NiAs-type IrSn, at p = 3 GPa; r2SCAN; density of states within about 0.2 eV of the Fermi level 0.364 states/eV per atom; mean Fermi velocity 8.360 10⁵ m/s
Ga₂B₂N₃As (space group P3m1, no. 156); OFR2; density of states within about 0.2 eV of the Fermi level 0.222 states/eV per atom
Cs₂InH₅ (space group P4/mmm, no. 123), +1% [110] uniaxial strain; PBEsol; hole mass (harmonic mean over directions) 0.667 m_e; energy relative to the unstrained cell 0.042 meV/atom; uniaxial stress, positive in tension 0.158 GPa
MnN₂Se₂ (space group P3̄m1, no. 164); rev-vdW-DF2; volume 20.6 Å³/atom
CoNiIn6 (space group P4/mmm); HSE06 (remark: doubtful: it includes the strain energy of another functional's geometry); formation energy 0.03 eV/atom
CO₂ (space group P4₂/mnm, no. 136), at p = 1.5 GPa; HSE06+D3 (remark: doubtful: two programs disagree under rVV10); change in volume -12.35 %
C10H8Br2Cl2N2Pt (space group P-1); HSE06+D3(BJ); volume 12.9 Å³/atom; vs experiment: volume 13.07 Å³/atom (150 K, diffraction)
MnNiSn (space group Cmcm); HSE06; density of states within about 0.4 eV of the Fermi level 0.296 states/eV per atom; spin polarisation near the Fermi level -7.40 %; largest spin moment on one atom 4.310 μB
SrPbZr₃O₈ (space group Cm, no. 8); MACE-MPA-0 (machine-learned potential); formation energy -3.09 eV/atom
Fe6NO (space group R-3); r2SCAN; volume 10.9 Å³/atom
Pb₄MgSeTe₄ (space group I4/mmm, no. 139); PBEsol; volume 31.4 Å³/atom
Cs₃RhF₆ (space group C2/m, no. 12), +1% [010] uniaxial strain; SevenNet-0 (machine-learned potential); volume 22.3 Å³/atom